ScZr₂In₃ (Cmmm, orthorhombic) (-3.6% equibiaxial strain in (010)) was studied in r2SCAN, where its density of states within about 0.2 eV of the Fermi energy equals 0.737 states/eV per atom, its strain energy per atom equals 30.35 meV per atom and its mean in-plane stress (negative in compression) equals -6.352 GPa.
L12 PtNi₃ was studied in LDA, where its density of states within about 0.2 eV of the Fermi energy equals 1.709 states/eV per atom, its average Fermi velocity equals 2.486 10⁵ m/s, its spin polarisation in the vicinity of the Fermi level equals -57.94 % and its maximum local spin moment equals 0.627 μB.
Within r2SCAN, PdNiAuIn (Pmmm, orthorhombic) is found to have an E_f of -0.26 eV/atom.
Within HSE06, Zr₄PtCu (I422, tetragonal) (+2% equibiaxial strain in (100)) is found to have a density of states within about 0.2 eV of the Fermi energy of 0.637 states/eV per atom.
Within LDA, Cd₆Cu (R3̄, rhombohedral) (remark: doubtful: it relaxed to a cell whose proportions differ from the given one's by over 8%) is found to have a volume per atom of 18.4 A^3/atom.
Ba₂Os₃O₈ (C2/m, monoclinic) was studied in PET-OMat-S (machine-learned potential), where its GH equals 31.37 GPa, its E_VRH equals 85.52 GPa, its Poisson's ratio (Voigt–Reuss–Hill average) equals 0.363, its aggregate compressional wave velocity VP equals 4.288 km s⁻¹, its vt (polycrystal) equals 1.987 km s⁻¹ and its Debye temperature from elastic constants equals 266.4 K.
Within r2SCAN, AmP (R3̄m, rhombohedral) (remark: not the ground state) is found to have a volume per atom of 24.3 A^3/atom. When AmP (Fm-3m) is measured, the volume is 23.29 Å³/atom (diffraction).
Within HSE06, HgSe (P3₂21, trigonal) (uniaxial [11̄00] strain of +2.4%, laterally clamped) is found to have a calculated minimum vertical band gap of 2.171 eV. When unstrained HgSe (F-43m) is measured, the band gap is 0.0 eV (zero-gap material).
Within r2SCAN, K2NiF4-type Rb₂NiF₄ (parallel spin alignment) is found to have a net magnetic moment μ of 0.29 μB per atom.
A two-dimensional crystal of InSiTe₃ (+3% in-plane biaxial strain) was studied in GLLB-SC, where its orientationally averaged effective hole mass (harmonic average) equals 0.413 m0.
Mn₂N (Pbcn, orthorhombic) (FM spin arrangement) was studied in PBEsol, where its net magnetic moment μ equals 1.19 μB per atom.
Within HSE06, Hf₃Zr₂NbN₆ (P3m1, trigonal) is found to have a volume per atom of 11.5 A^3/atom.